We ran r2SCAN+U on triclinic copper iron rhodium oxide (Cu₂FeRh₃O₇) (space group P1̄, No. 2) and found that its volume is 11.7 Å³/atom.

We ran r2SCAN+rVV10 on monoclinic bismuth iridium oxide (Bi₂IrO₇) (space group Pc, No. 7) and found that its volume is 12.5 Å³/atom.

When rhombohedral Hf-Ta-W compound HfTa₂W₃ (space group R3m, No. 160) is calculated with r²SCAN, the volume is 18.1 Å³/atom.

We ran r²SCAN on hexagonal barium silicide (Ba₆Si) (space group P6̄2m, No. 189) and found that its volume is 53.9 Å³/atom.

We ran r²SCAN on hexagonal Fe₁₂BP₅ (space group P6̄2m, No. 189) and found that its volume is 10.7 Å³/atom.

When CaLaMo2O7 (space group C2/c) is calculated with r2SCAN+U, the volume is 13.1 Å³/atom.

When triclinic lanthanum silver ruthenium oxide (LaAgRuO₄) (space group P1̄, No. 2) is calculated with r²SCAN, the volume is 15.0 Å³/atom.

We ran r²SCAN on orthorhombic zirconium platinum boride (Zr₃PtB₃) (space group Cmcm, No. 63) and found that its volume is 13.5 Å³/atom.

We ran r²SCAN on tetragonal Ta-Nb-Mn-Sn compound TaNbMn₄Sn₂ (space group P4/mmm, No. 123) and found that its volume is 16.4 Å³/atom.

When cubic TiGeNOF₉ (space group P2₁3, No. 198) is calculated with r²SCAN, the volume is 14.0 Å³/atom.

We ran r²SCAN on Hf3C2N (space group P-3m1) and found that its volume is 12.2 Å³/atom.

When orthorhombic copper hafnium tungsten sulfide (CuHfWS₄) (space group Imm2, No. 44) is calculated with r²SCAN, the volume is 18.5 Å³/atom.

We ran r²SCAN on orthorhombic lithium hafnium fluoride (Li₄HfF₈) (space group Pnma, No. 62) and found that its volume is 9.8 Å³/atom.

When tetragonal Mn₂Zn₁₁Ba₂As₂Te₆Se₆ (space group P4̄m2, No. 115) is calculated with r2SCAN+rVV10, the volume is 25.4 Å³/atom.

We ran r²SCAN on tetragonal Co-Ni-Pt compound Co₂NiPt (space group P4/mmm, No. 123) and found that its volume is 12.0 Å³/atom.

When trigonal aluminum iridium oxide (Al₂IrO₆) (space group P3̄1m, No. 162) is calculated with r2SCAN+rVV10, the volume is 10.7 Å³/atom.

When orthorhombic indium tungsten nitride (InWN₃) (space group Pbca, No. 61) is calculated with r²SCAN, the volume is 14.0 Å³/atom.

When orthorhombic molybdenum silicide (Mo₄Si) (space group Cmmm, No. 65) is calculated with r²SCAN, the volume is 14.9 Å³/atom.

When orthorhombic Sc-Hg-Sn compound ScHg₂Sn (space group Cmcm, No. 63) is calculated with r2SCAN+rVV10, the volume is 21.8 Å³/atom.

When orthorhombic Pd-Au compound PdAu₂ (space group Immm, No. 71) is calculated with MS2, the volume is 16.1 Å³/atom.

When monoclinic nickel rhodium antimonide (NiRh₂Sb₃) (space group C2/m, No. 12) is calculated with r2SCAN+rVV10, the volume is 18.4 Å³/atom.

When trigonal Bi₄OTe₃IF₃ (space group P3m1, No. 156) is calculated with r²SCAN, the volume is 25.9 Å³/atom.

We ran r²SCAN on hexagonal Ta₂O₂N (space group P6₃/m, No. 176) and found that its volume is 11.7 Å³/atom.

When orthorhombic TcTaSrKO₆ (space group Cmmm, No. 65) is calculated with r²SCAN, the volume is 12.6 Å³/atom.

We ran r²SCAN on hexagonal Be₂Sc₂C₂S (space group P6₃/mmc, No. 194) and found that its volume is 11.6 Å³/atom.

When orthorhombic neodymium scandium telluride (NdScTe₃) (space group Cmcm, No. 63) (spin-unpolarized) is calculated with r2SCAN+rVV10, the volume is 30.3 Å³/atom.

We ran r²SCAN on tetragonal Nb₄RuBa₃O₁₄F (space group P4bm, No. 100) and found that its volume is 13.9 Å³/atom.

When Sr2C (space group P4/mmm) is calculated with r²SCAN, the volume is 36.0 Å³/atom.

We ran r²SCAN on AgTaS3 (space group Pnma) and found that its volume is 22.9 Å³/atom. In the lab, AgTaS3 (Cmc21) shows a volume of 18.39 Å³/atom (diffraction).

We ran r²SCAN on AuGaHfO3 (space group P21/c) and found that its volume is 12.7 Å³/atom.

When Pt4Au5P (space group C2/m) is calculated with r²SCAN, the volume is 16.5 Å³/atom.

We ran r2SCAN+rVV10 on orthorhombic beryllium phosphide (Be₃P₄) (space group C222₁, No. 20) and found that its volume is 15.5 Å³/atom.